First-principles data

compound; symmetry; case; method; remark; result; experimental value
orthorhombic HfTa₂TiSi₄ (hafnium tantalum titanium silicide); Pmmm; under 15 GPa; PBEsol; -; D(E) averaged from about 0.2 eV below to about 0.2 eV above EF 0.458 states/eV per atom; -
monoclinic NbPtS₄ (niobium platinum sulfide); P2/m; -; PBE; -; D(E) averaged from about 0.2 eV below to about 0.2 eV above EF 0.607 states/eV per atom; -
WHfS3Se; P3m1; -; rev-vdW-DF2; -; D(E) averaged from about 0.2 eV below to about 0.2 eV above EF 0.259 states/eV per atom; -
tetragonal MoWO₅ (molybdenum tungsten oxide); I4mm; at the lattice parameters of SnWO₅; PBEsol; -; D(E) averaged from about 0.2 eV below to about 0.2 eV above EF 0.429 states/eV per atom; -
A15 V3Sn; Pm-3n; -; PBEsol; -; D(E) averaged from about 0.2 eV below to about 0.2 eV above EF 1.510 states/eV per atom; -
trigonal IrPtO₄ (iridium platinum oxide); P3̄m1; -0.8% (0001) biaxial strain; PBEsol; -; D(E) averaged from about 0.2 eV below to about 0.2 eV above EF 0.429 states/eV per atom; -
ZrTe; Fm-3m; -; PBE; -; D(E) averaged from about 0.2 eV below to about 0.2 eV above EF 0.949 states/eV per atom; -
cubic V₆OsGe (vanadium osmium germanide); Pm3̄; -; PBE; -; D(E) averaged from about 0.2 eV below to about 0.2 eV above EF 0.865 states/eV per atom; -
cubic intermetallic Mo₃Co; Pm3̄n; -; r2SCAN; -; "D(E) averaged from about 0.2 eV below to about 0.2 eV above EF 0.864 states/eV per atom; spin polarization near the Fermi level -18.03 %; largest local magnetic moment (spin contribution) 1.740 μ_B"; -
rhombohedral CoNiO₂ (cobalt nickel oxide); R3̄m; -1.2% (112̄0) biaxial strain; PBEsol; -; "D(E) averaged from about 0.2 eV below to about 0.2 eV above EF 0.714 states/eV per atom; average Fermi velocity 1.233 10⁵ m/s; spin polarization near the Fermi level -98.69 %; largest local magnetic moment (spin contribution) 2.361 μ_B"; -
cubic Fe₃AlH (iron aluminum hydride); Pm3̄m; under uniaxial strain of -1.6% in the [110] direction; PBEsol; -; "D(E) averaged from about 0.2 eV below to about 0.2 eV above EF 0.715 states/eV per atom; spin polarization near the Fermi level -83.02 %; largest local magnetic moment (spin contribution) 1.870 μ_B; ΔE vs. the undeformed cell 1.615 meV per atom; σ (uniaxial, tension positive) -3.525 GPa"; -
hexagonal intermetallic HfCr; P6̄m2; -; LDA; -; "D(E) averaged from about 0.2 eV below to about 0.2 eV above EF 1.109 states/eV per atom; average Fermi velocity 2.835 10⁵ m/s; spin polarization near the Fermi level 5.19 %; largest local magnetic moment (spin contribution) 1.824 μ_B"; -
B1 niobium carbide; -; -2.4% (001) biaxial strain; PBE; -; "D(E) averaged from about 0.2 eV below to about 0.2 eV above EF 0.343 states/eV per atom; average Fermi velocity 8.444 10⁵ m/s"; -
hexagonal Ti₂AlN (titanium aluminum nitride); P6₃/mmc; -; r2SCAN; -; D(E) averaged from about 0.2 eV below to about 0.2 eV above EF 0.444 states/eV per atom; -
trigonal K₂Pb₂CS; P3m1; -; PBEsol; -; D(E) averaged from about 0.2 eV below to about 0.2 eV above EF 0.816 states/eV per atom; -
trigonal Sn₂PbSi (tin lead silicide); P3m1; -; PBE; -; "D(E) averaged from about 0.2 eV below to about 0.2 eV above EF 0.233 states/eV per atom; average Fermi velocity 4.207 10⁵ m/s"; -
tetragonal LiMnAs (lithium manganese arsenide); P4/nmm; under uniaxial strain of +2% in the [110] direction; PBE; -; "D(E) averaged from about 0.2 eV below to about 0.2 eV above EF 0.471 states/eV per atom; spin polarization near the Fermi level 0.15 %; largest local magnetic moment (spin contribution) 1.956 μ_B"; unstrained LiMnAs (tetragonal, antiferromagnetic, P4/nmm): ordered moment = 3.72 μB (for Mn, 1.6 K, neutron powder diffraction)
rhombohedral ZrWN₂ (zirconium tungsten nitride); R3̄m; -; PBEsol; -; "D(E) averaged from about 0.2 eV below to about 0.2 eV above EF 0.457 states/eV per atom; average Fermi velocity 6.308 10⁵ m/s"; -
tetragonal Sr₂ZrRuO₆ (strontium zirconium ruthenium oxide); I4/m; at the lattice parameters of Sr₂HfZrO₆; vdW-DF; -; "D(E) averaged from about 0.2 eV below to about 0.2 eV above EF 0.316 states/eV per atom; spin polarization near the Fermi level -99.26 %; largest local magnetic moment (spin contribution) 1.365 μ_B"; -
tetragonal intermetallic Fe₆GaIn; P4/mmm; under 10 GPa; PBE; -; "D(E) averaged from about 0.2 eV below to about 0.2 eV above EF 0.474 states/eV per atom; spin polarization near the Fermi level -20.16 %; largest local magnetic moment (spin contribution) 2.355 μ_B"; -
CdMn3Te4; P-3m1; at 1.5 GPa; MS2; doubtful; "D(E) averaged from about 0.2 eV below to about 0.2 eV above EF 0.072 states/eV per atom; spin polarization near the Fermi level 54.60 %"; -
orthorhombic intermetallic CoCu₃; Cmme; -; PBEsol; -; "D(E) averaged from about 0.2 eV below to about 0.2 eV above EF 0.601 states/eV per atom; spin polarization near the Fermi level -48.32 %; largest local magnetic moment (spin contribution) 1.679 μ_B"; -
tetragonal Sc₂Ru₃Cu₃C₂ (scandium ruthenium copper carbide); P4̄m2; -; PBE; -; D(E) averaged from about 0.2 eV below to about 0.2 eV above EF 0.338 states/eV per atom; -
tetragonal Bi₃InN₄ (bismuth indium nitride); I4/mmm; -; PBE; -; D(E) averaged from about 0.2 eV below to about 0.2 eV above EF 0.090 states/eV per atom; -
Al; Im-3m; -; PBE; -; "D(E) averaged from about 0.2 eV below to about 0.2 eV above EF 0.423 states/eV per atom; average Fermi velocity 16.12 10⁵ m/s"; -
tetragonal intermetallic La₂CuAl; P4/mmm; -; PBEsol; -; "D(E) averaged from about 0.2 eV below to about 0.2 eV above EF 0.884 states/eV per atom; average Fermi velocity 3.193 10⁵ m/s"; -
orthorhombic tungsten diphosphide; -; -; optB88-vdW; -; D(E) averaged from about 0.2 eV below to about 0.2 eV above EF 0.177 states/eV per atom; -
Li2PbNP; P4/mmm; on the lattice of Li2PbNAs; PBE; -; "D(E) averaged from about 0.2 eV below to about 0.2 eV above EF 0.584 states/eV per atom; polycrystalline shear modulus in the Voigt-Reuss-Hill approximation 29.63 GPa; polycrystalline Young's modulus (Hill) 74.32 GPa; c11 97.26 GPa; c12 26.35 GPa; c13 22.87 GPa"; -
LaSc; P4/mmm; -2% biaxial strain in the (001) plane; LDA; -; "D(E) averaged from about 0.2 eV below to about 0.2 eV above EF 1.081 states/eV per atom; average Fermi velocity 4.010 10⁵ m/s"; -
rhombohedral MgZrH₆ (magnesium zirconium hydride); R3̄m; -; WC; doubtful: the k-mesh, or the interpolation on it, may be too coarse; D(E) averaged from about 0.2 eV below to about 0.2 eV above EF 0.040 states/eV per atom; -
hexagonal Nb₃CN₂; P6̄m2; -; r2SCAN; -; D(E) averaged from about 0.2 eV below to about 0.2 eV above EF 0.397 states/eV per atom; -
monoclinic Ta₄VCN₄; Cm; under uniaxial strain of +3% in the [001] direction; r2SCAN; -; "D(E) averaged from about 0.2 eV below to about 0.2 eV above EF 0.375 states/eV per atom; ΔE vs. the undeformed cell 13.74 meV per atom; σ (uniaxial, tension positive) 13.81 GPa"; -